Simulation summary

crystal & symmetry & case & functional & result & lab value \\
\hline
LaRuGe$_{3}$ & I4mm & - & r²SCAN & mass per unit volume 7.63 g/cc; formation energy ΔE$_{cp}$ relative to the most competing phases -41 meV atom⁻¹; atomization energy per atom 5.03 eV atom⁻¹; density of states at the Fermi energy 0.39 per eV per atom & - \\
PtSnTe (100) surface & P2$_{1}$3 & - & r²SCAN & surface energy per unit area 0.77 J m-2 & - \\
ZnFe2Cl8 & C2/m & - & r2SCAN+U+rVV10 & ν (strongest IR line) 185 cm⁻¹; I$_{IR}$ of the most intense line 647 km/mol per formula unit; volume-normalized sum of all IR mode intensities 10.02 km/mol per Å³; ratio of strongest-line to total infrared intensity (I$_{max}$/I$_{tot}$) 26 %; highest Γ-point phonon frequency without LO–TO splitting 316 cm⁻¹ & - \\
Sc$_{4}$S$_{3}$ & R$\bar{3}$m & - & r²SCAN & mass per unit volume 3.44 g/cc; formation energy ΔE$_{cp}$ relative to the most competing phases 8 meV atom⁻¹; atomization energy per atom 5.38 eV atom⁻¹; density of states at the Fermi energy 0.49 per eV per atom & - \\
Mg$_{3}$BiSb & P3m1 & - & Boltzmann equation in r2SCAN & mean phonon Γ/ω at 300 K (r2SCAN BTE) 9.64 % & - \\
CdSiN$_{2}$ & Pna2$_{1}$ & - & HSE & computed energy gap 2.85 eV & - \\
In$_{2}$SiO$_{5}$ (10$\bar{1}$) surface & C2/c & - & r²SCAN & surface energy per unit area 0.96 J m-2 & - \\
ilmenite-type CuVO3 & R-3 & - & r²SCAN & volume 9.9 Å3/atom & - \\
Sc$_{2}$O$_{2}$S & P6$_{3}$/mmc & - & r²SCAN & mass per unit volume 3.78 g/cc; formation energy ΔE$_{cp}$ relative to the most competing phases -34 meV atom⁻¹; atomization energy per atom 6.68 eV atom⁻¹ & - \\
Cu$_{4}$Au$_{5}$ (411) surface & I4/mmm & - & r²SCAN & surface energy per unit area 1.15 J m-2 & - \\
chalcopyrite In$_{0.5}$Ga$_{0.5}$P & I$\bar{4}$2d & gap: HSE06, wavelength: 775, thickness: 500 & r2SCAN with independent particles and HSE06's gap, at long wavelengths & static refractive index in the independent-particle approximation 3.01; IPA birefringence Δn(0) in the static limit 0.017 & - \\
BaSnF6 & R-3 & - & BSE on r2SCAN & F K-edge linear dichroism 0.69 Mb; Bethe-Salpeter exciton binding energy E$_{b}$ of the first F 1s absorption peak 3.1 eV & - \\
Sc$_{4}$SbTe$_{3}$ & I4/mmm & - & vdW-DF3-opt2 & mass per unit volume 5.70 g/cc; formation energy ΔE$_{cp}$ relative to the most competing phases 46 meV atom⁻¹; density of states at the Fermi energy 0.62 per eV per atom & - \\
Y$_{3}$RuGe$_{2}$ (201) surface & Pnma & - & GGA-PBEsol & surface energy per unit area 1.19 J m-2 & - \\
delafossite CuRhO$_{2}$ & R$\bar{3}$m & - & r2SCAN+U & volume 11.7 Å3/atom & volume = 11.71 Å³/atom (diffraction) \\
kesterite Ag2ZnGeS4 & I-4 & - & r2SCAN with independent particles and HSE06's gap, at long wavelengths & IPA birefringence Δn(0) in the static limit 0.041; static refractive index in the independent-particle approximation 2.45 & - \\
melilite-type Ba$_{2}$MgGe$_{2}$O$_{7}$ & - & - & HSE & ω$_{max}$(Γ) in HSE06 without LO-TO splitting 853 cm⁻¹; IR intensity of the strongest mode (HSE06) 1348 km/mol per formula unit; total IR intensity per unit volume (HSE06) 31.62 km/mol per Å³; fraction of the total IR intensity in the strongest line (HSE06) 22 %; frequency ω of the mode with the highest IR intensity at the HSE06 level 319 cm⁻¹ & - \\
Ta$_{2}$Te$_{3}$ & C2/m & - & rev-vdW-DF2 & E$_{form}$ -0.33 eV atom⁻¹ & - \\
AgGaO$_{2}$ & Pna2$_{1}$ & - & r²SCAN & net spin moment 0.00 μ_B/atom & - \\
YCd4 & Imma & - & r2SCAN+rVV10 & computed energy gap 0.00 eV & - \\
B2 ScMg (210) surface & - & - & r²SCAN & surface energy per unit area 1.17 J m-2 & - \\
Cu$_{4}$HfTe$_{4}$ & I$\bar{4}$2m & - & r2SCAN+rVV10 & computed energy gap 1.37 eV & - \\
CsInTe$_{2}$ & I4/mcm & - & r²SCAN & net spin moment 0.00 μ_B/atom & - \\
Cu$_{2}$NiSiO$_{5}$ & C2/m & - & r2SCAN+U & mass per unit volume 4.81 g/cc; formation energy ΔE$_{cp}$ relative to the most competing phases 25 meV atom⁻¹ & - \\
Mn8H5 & P-3m1 & - & r²SCAN & bulk elastic modulus 79 GPa & - \\
KLuO$_{2}$ & R$\bar{3}$m & - & HSE & high-frequency dielectric constant ε$_{∞}$ 3.24; lowest zone-center optical phonon frequency 101 cm⁻¹; frequency of the highest optical mode at the Γ point (LO–TO splitting included) 527 cm⁻¹ & - \\
Sr$_{4}$FeO$_{6}$ (11$\bar{2}$0) surface & R$\bar{3}$c & - & r²SCAN & E$_{vac}$ − E$_{F}$ 2.45 eV & - \\
A15 Nb$_{3}$Ge & - & - & r²SCAN & E$_{form}$ -0.34 eV atom⁻¹ & - \\
Pb$_{2}$MgO$_{5}$ & Cmcm & temperature: 300 & Boltzmann equation in the hybrid HSE06 & average κ$_{L}$ at 300 K (HSE06, BTE) 5.73 W/m·K; HSE06 Boltzmann-transport lattice thermal conductivity κ$_{l}$ along the poorest-conducting direction at 300 K 4.53 W/m·K; κ$_{L}$,max/κ$_{L}$,min at 300 K (HSE06, BTE) 1.46; average phonon linewidth as a percentage of frequency at 300 K from a BTE calculation at the HSE06 level 4.17 %; off-diagonal fraction κ$_{OD}$/κ$_{L}$ at 300 K from phonon Boltzmann transport at the HSE06 level 6.06 % & - \\
MnFe$_{5}$ & Cmmm & - & r²SCAN & net spin moment 2.83 μ_B/atom & - \\
Lu$_{2}$Ru & I4/mcm & - & r2SCAN, with independent particles & extinction coefficient k of the film at 193 nm 1.61; index of refraction of the film at 193 nm 1.36; thickness needed to block 193 nm light to OD 3 68 nm & - \\
In$_{7}$Te$_{10}$ & R32 & temperature: 300, grain: 50 & Boltzmann equation in PET-OMat, on a structure that the potential relaxed and DFT didn't & off-diagonal fraction κ$_{OD}$/κ$_{L}$ at 300 K (phonon Boltzmann transport, MLFF) 11.00 %; 4ph share of the total scattering rate of heat-carrying phonons at 300 K (phonon BTE with an ML potential) 15.0 %; MLIP-BTE mean free path Λ$_{50}$ at 50% thermal conductivity accumulation at 300 K 74.8 nm; phonon thermal conductivity along a at 300 K from the BTE with MLIP force constants 0.50 W/m·K; κ$_{lat}$ along the b axis at 300 K from the phonon Boltzmann equation with a machine-learned potential 0.50 W/m·K; lattice thermal conductivity along [001] at 300 K obtained by solving the BTE with MLIP force constants 0.91 W/m·K & - \\